Computed values

At the DFT-PBEsol level, ZnHgSSe (R3m) (remark: without LO-TO splitting) shows a highest-frequency Γ mode without LO–TO splitting of 295 cm^-1.

At the SevenNet-0 (machine-learned potential) level, Sc<sub>2</sub>BiAlO<sub>6</sub> (#146) (remark: without LO-TO splitting) shows a highest-frequency Γ mode without LO–TO splitting of 664 cm^-1.

According to PET-OMAD-S (machine-learned potential), CuAl (P-6m2) (-2.25% uniaxial strain along [0001]) (remark: without LO-TO splitting) has a highest-frequency Γ mode without LO–TO splitting of 323 cm^-1.

According to PET-OMat-S (machine-learned potential), ThCr<sub>2</sub>Si<sub>2</sub> (#139) (remark: without LO-TO splitting) has a highest-frequency Γ mode without LO–TO splitting of 373 cm^-1.

According to DFT-PBE, CuPt-ordered InGaSb<sub>2</sub> (remark: without LO-TO splitting) has a highest-frequency Γ mode without LO–TO splitting of 199 cm^-1.

According to MACE-MPA-0 (machine-learned potential), Cs<sub>2</sub>WI<sub>6</sub> (#225) (remark: without LO-TO splitting) has a highest-frequency Γ mode without LO–TO splitting of 140 cm^-1.

According to DFT-PBE, Al<sub>2</sub>ScTaO<sub>7</sub> (#65) (remark: without LO-TO splitting) has a highest-frequency Γ mode without LO–TO splitting of 911 cm^-1.

According to MACE-MPA-0 (machine-learned potential), MgCu<sub>5</sub>O<sub>6</sub> (#8) (remark: without LO-TO splitting) has a highest-frequency Γ mode without LO–TO splitting of 527 cm^-1.

At the GFN1-xTB (tight binding) level, Sn<sub>3</sub>Si<sub>5</sub> (#215) (-1.2% uniaxial strain along [111]) (remark: without LO-TO splitting) shows a highest-frequency Γ mode without LO–TO splitting of 446 cm^-1.

At the SevenNet-0 (machine-learned potential) level, InAlSn<sub>4</sub>P<sub>2</sub> (#187) (remark: without LO-TO splitting) shows a highest-frequency Γ mode without LO–TO splitting of 195 cm^-1.

According to EAM (force field), hcp aluminum (remark: without LO-TO splitting) has a highest-frequency Γ mode without LO–TO splitting of 275 cm^-1.

At the MACE-MPA-0+D3(BJ) (machine-learned potential) level, hexagonal tungsten disilicide (-3% biaxial strain in the (0001) plane) (remark: without LO-TO splitting) shows a highest-frequency Γ mode without LO–TO splitting of 453 cm^-1. Measurements on WSi2 (I4/mmm) find a highest zone-centre phonon of 450 cm⁻¹ (film, Raman scattering).

According to DFT-PBEsol, Au<sub>2</sub>Pb (#227) (remark: without LO-TO splitting) has a highest-frequency Γ mode without LO–TO splitting of 185 cm^-1.

At the PET-OMat-S (machine-learned potential) level, BaPb<sub>2</sub>Sb<sub>2</sub> (#36) (remark: without LO-TO splitting) shows a highest-frequency Γ mode without LO–TO splitting of 119 cm^-1.

At the DFT-PBEsol level, SnSi<sub>5</sub> (#44) (remark: without LO-TO splitting) shows a highest-frequency Γ mode without LO–TO splitting of 496 cm^-1.

According to PBE+D3(BJ), W<sub>2</sub>SeTe<sub>3</sub> (#156) (at 1.5 GPa) (remark: without LO-TO splitting) has a highest-frequency Γ mode without LO–TO splitting of 277 cm^-1.